* Cu3AuPd in #15: DFT (r2SCAN) formation energy -0.10 eV per atom
* Y5N in #166: r2SCAN+SOC (remark: doubtful: it includes the strain energy of another functional's geometry) formation energy -0.60 eV per atom
* ZnS in P3m1, +1% biaxial strain in the (10-10) plane: PET-OMAD-S (machine-learned potential) energy relative to the unstrained cell 1.566 meV/atom, mean in-plane stress, positive in tension 1.308 GPa
* Fe3Pt12Cu in P4/mmm: PBEsol+SOC (remark: not the ground state) density of states within about 0.4 eV of the Fermi level 1.017 states/eV per atom, largest spin moment on one atom 3.204 μB, largest orbital moment on one atom, in size 0.083 μB
* Ag3CuF8 in R-3m: PET-MAD-S 1.6 (machine-learned potential) lowest optical phonon at the zone centre (negative if imaginary) 61.92 cm⁻¹
* RhKSe2 in #166: DFT (PBEsol) calculated smallest direct gap 0.900 eV
* FeCo15Ni4 in P4/mmm, at 5 GPa: DFT (r2SCAN) lattice constant a 3.479 Å, lattice constant c 17.38 Å, density 9.274 g/cm³, mean distance to the nearest neighbour 2.446 Å, shortest distance from Fe to its first shell of neighbours 2.460 Å, longest distance from Fe to its first shell of neighbours 2.494 Å
* Al3Ga5As8 in #8, at p = 8 GPa: TASK calculated smallest direct gap 2.150 eV
* DyPtSb in I-4m2, -1% uniaxial strain along [001]: DFT (PBEsol) magnetic moment 0.00 μB per atom
* GaFeInF6 in #5, up-up-down-down spin configuration: PBEsol+U largest spin moment on one atom 3.458 μB, energy relative to the parallel start -0.121 meV per Fe atom
* TiCuAl2 in P4/mmm: TPSS volume 14.4 Å³ per atom
* NbMoCo10 in R-3: SevenNet-l3i5 (machine-learned potential) volume 11.7 Å³ per atom
* Heusler Co2MnSi, +1.6% biaxial strain in (001), no Poisson relaxation: SCAN magnetic moment 1.25 μB per atom; vs lab value: unstrained Co2MnSi (L2_1 Heusler, Fm-3m): saturation moment per atom 1.23 μB
* Sn3CuAgAu7 in #44, ε_[010] = -1.2%, uniaxial: DFT (r2SCAN) density of states within about 0.4 eV of the Fermi level 0.306 states/eV per atom, energy relative to the unstrained cell 0.336 meV/atom, uniaxial stress, positive in tension -0.469 GPa
* MoZr6 in #148: EAM (force field) (remark: without LO-TO splitting) highest zone-center phonon 202 cm⁻¹
* CO2 in #136: DSH calculated smallest direct gap 12.56 eV
* AlCuCo in #216: PET-OMat-S (machine-learned potential) bulk modulus 120 GPa
* Co in Fm-3m, spins up-up-down-down: optB88-vdW+SOC magnetic moment 0.00 μB per atom; vs lab value: Co (fcc, Fm-3m): saturation moment per atom 1.7 μB (approximate value)
* Al2In2PAs3 in #35, -1.5% (001) biaxial strain: hybrid DFT (HSE06) volume 24.4 Å³ per atom
* Bi4Pt4Zr2Hf in #121: PET-OMAD-S (machine-learned potential) volume 24.2 Å³ per atom
* Li4NI in #129: optB88-vdW hole mass (harmonic mean over directions) 1.064 m_e
* MnTa2S2Se4 in #156, spin-polarized, FM: rev-vdW-DF2 lattice constant a 3.388 Å, lattice constant c 18.95 Å, density 7.024 g/cm³, mean distance to the nearest neighbour 2.518 Å
* NiRbF6 in #166, cell parameters taken from RbPdF6: DFT (PBEsol) density of states within about 0.2 eV of the Fermi level 1.061 states/eV per atom, spin polarisation near the Fermi level -93.39 %, largest spin moment on one atom 0.426 μB
* Ru5Ge in #65, [001], [100] shear strain component = +4.5%: optPBE-vdW density of states within about 0.2 eV of the Fermi level 1.116 states/eV per atom
* orthorhombic BeSiN2 in Pna21, -2.4% uniaxial strain along [010]: PET-OMAD-S (machine-learned potential) energy relative to the unstrained cell 6.420 meV/atom, uniaxial stress, positive in tension -10.46 GPa
* 1T-TiS2 in P-3m1: DFT-LDA volume 17.2 Å³ per atom; vs lab value: volume 18.96 Å³/atom (diffraction)
* HfK2Cs2S4 in #21: GW (G₀W₀@HSE06) calculated band gap 4.70 eV
* Pd2LaSrAs2 in #44: DFT (r2SCAN) formation energy -1.26 eV per atom
* CrIBr2 in #5, antiferromagnetic order between adjacent (100) planes: DFT-LDA largest spin moment on one atom 3.237 μB
* NbHfLaO6 in #149: hybrid DFT (HSE06) electron effective mass 1.50 electron masses
* Ti3S3Se2Te in #156: optPBE-vdW (remark: doubtful: it includes the strain energy of another functional's geometry) formation energy -1.10 eV per atom
* CdSe in #225, [110], [001] shear strain component = +5.4%: hybrid DFT (HSE06) (remark: doubtful) calculated smallest direct gap 1.548 eV; vs lab value: unstrained CdSe (P63mc): band gap 1.8 eV (295 K)